rocksalt niobium(IV) carbide, (001)-oriented surface, 9.0 Å film by r2SCAN meta-GGA => work function φ 3.53 eV [experiment: NbC (Fm-3m): work function = 4.1 eV]
α-zirconium, (0001)-oriented surface, 7.8 Å film by DFT (PBE) => work function φ 4.21 eV [experiment: Zr (P63/mmc): work function = 4.1 eV (thermionic emission)]
InHg$_{3}$ [Pmmn, orthorhombic], (100)-oriented surface, 5.7 Å film by DFT (PBEsol) => work function φ 4.06 eV
ZrN [P63/mmc], (10-10) surface, 8.2 Å film by DFT (PBE) => work function φ 3.87 eV [experiment: ZrN (Fm-3m): work function = 3.9 eV]
Ag$_{3}$O$_{4}$ (trisilver tetroxide) [P2$_{1}$/c, monoclinic], (010)-oriented surface, 4.6 Å film by DFT (PBE) => work function φ 6.37 eV
Ru$_{2}$LaP$_{2}$ [I4/mmm, tetragonal], (101)-oriented surface, 3.8 Å film by r2SCAN meta-GGA => work function φ 4.36 eV
SnAgAu$_{2}$ [Cmcm, orthorhombic], (001)-oriented surface, 12.3 Å film by r2SCAN meta-GGA => work function φ 4.59 eV
Ni$_{2}$SrGe$_{2}$ [I4/mmm, tetragonal], (100)-oriented surface, 6.3 Å film by DFT (PBEsol) => work function φ 3.74 eV
BiSb$_{3}$Te$_{6}$, $\mathrm{I_{Te}}$ (site 3 of 6) in a sheet, 1 in 18 by DFT (PBEsol) (remark: doubtful) => work function φ 4.37 eV
HfZrTaS6, sheet by DFT (PBEsol) (remark: doubtful: differences from other cells or methods may come from unequal k-meshes, smearings or other settings) => work function φ 5.34 eV
orthorhombic ruthenium diboride, (100)-oriented surface, 5.7 Å film by DFT (PBEsol) => work function φ 5.14 eV
AlGaO$_{3}$, $\mathrm{Hg_{Ga}}$ in a sheet, 1 in 7 by PBEsol+D3(BJ) (remark: doubtful) => work function φ 8.26 eV